DFT results

| crystal | symmetry | system | method | remark | result | observed |
|---|---|---|---|---|---|---|
| YScIn₂N₄ | I4̄m2 | - | SevenNet-l3i5 (machine-learned potential) | - | second-order elastic constant C44 93.80 GPa; ν_H 0.284; speed of sound (longitudinal, polycrystalline) 6.489 km/s; isotropic aggregate V_S 3.562 km/s; Debye characteristic temperature from elastic data 500.0 K | - |
| Ni2GeSi | Pmn21 | - | GGA-PBEsol | - | electron-phonon coupling strength λ 0.218; electron mean free path at room temperature 13.63 nm | - |
| TiMnPt2 | I4/mmm | - | PBEsol+SOC | - | near-Fermi-level density of states (DOS, window half-width ≈ 0.2 eV) 0.804 states/eV per atom; largest local magnetic moment (spin contribution) 3.374 μ_B; largest orbital moment magnitude on any atom 0.029 μ_B | - |
| Cd2SnGeP4 | I-4 | - | PET-MAD-S 1.6 (machine-learned potential) | without LO-TO splitting | maximum zone-center phonon frequency (no LO-TO splitting) 355 1/cm | - |
| HfCo₂B₂ | I4/mmm | - | HSE06 | - | formation energy per atom -0.5 eV atom⁻¹ | - |
| CoB | Cmcm | - | HSE06 | - | near-Fermi-level density of states (DOS, window half-width ≈ 0.2 eV) 0.178 states/eV per atom; mean carrier speed at the Fermi energy 4.641 10⁵ m/s | - |
| AlB₄N₃P₂ | R3m | biaxial ε_∥ = -3%, (0001) plane | GGA-PBEsol | - | lowest zone-center optical phonon frequency (negative if imaginary) 147.6 1/cm | - |
| TiCu₂Ga | P4/mmm | - | PET-MAD-S 1.6 (machine-learned potential) | - | formation energy per atom -0.2 eV atom⁻¹ | - |
| LiZrPdGa | F4̄3m | - | r²SCAN | - | hole effective mass m_h* harmonically averaged over directions 0.639 m₀ | - |
| CaY₂S₃O | Cm | - | HSE06 | - | electron effective mass 0.83 m₀ | - |
| Rh₅PtAu₂Zn₄ | I4/mmm | - | GGA-PBEsol | - | cell volume per atom 14 Å^3/atom | - |
| Ta₂Fe₃Mn | R3̄m | - | r2SCAN+rVV10 | - | near-Fermi-level density of states (DOS, window half-width ≈ 0.2 eV) 0.757 states/eV per atom; spin polarisation near the Fermi level 12.03 %; largest local magnetic moment (spin contribution) 2.241 μ_B | - |
| ordered Sn₀.₇₅Ge₀.₂₅O₂ | P4̄m2 | at 2.5 gigapascals | HSE06 | - | cell volume per atom 13 Å^3/atom | - |
| FrKTiCl₆ | F4̄3m | - | PET-MAD-S 1.6 (machine-learned potential) | - | speed of sound (longitudinal, polycrystalline) 2.814 km/s; isotropic aggregate V_S 1.477 km/s; Debye characteristic temperature from elastic data 160.2 K | - |
| ordered Sn₀.₂₅Ge₀.₇₅Se₀.₂₅Te₀.₇₅ | R3m | - | HSE06 | - | calculated band gap E_g 0.4 eV | - |
| Nb₃V₂Cr | Cmmm | biaxial ε_∥ = +3.6%, (001) plane | GGA-PBEsol | - | calculated band gap E_g 0.0 eV | - |
| GaSb-I | - | biaxial ε_∥ = +2%, (001) plane | M06-SX | - | calculated band gap E_g 0.7 eV | unstrained GaSb (sphalerite, F-43m): band gap 0.72 eV |
| rutile GeO₂ | - | under uniaxial strain of +2% in the [110] direction | r²SCAN | without LO-TO splitting | maximum zone-center phonon frequency (no LO-TO splitting) 837 1/cm | unstrained GeO2 (rutile-type, P42/mnm): highest zone-centre phonon 873 cm⁻¹ (300 K, micro-Raman spectroscopy) |
| Na₂GeBr₂Cl₂ | Cmmm | - | GGA-PBEsol | - | bulk elastic modulus 17 GPa | - |
| chalcopyrite CuBSe₂ | - | biaxial ε_∥ = -4.5%, (100) plane | HSE06 | - | cell volume per atom 16 Å^3/atom | - |
| TlRbSe | F4̄3m | lattice fixed to that of CsRbSe | r²SCAN | - | calculated band gap E_g 1.7 eV | - |
| Zr₆Al₂GaC₃ | C2/m | biaxial ε_∥ = -1%, (001) plane | r²SCAN | without LO-TO splitting | maximum zone-center phonon frequency (no LO-TO splitting) 597 1/cm | - |
| SmCu₂Ge₂ | I4/mmm | - | MACE-MPA-0 (machine-learned potential) | not the ground state | lowest zone-center optical phonon frequency (negative if imaginary) 30.61 1/cm | - |
| Mg2ZrPd | P4/mmm | - | HSE06 | doubtful: it includes the strain energy of another functional's geometry | formation energy per atom -0.3 eV atom⁻¹ | - |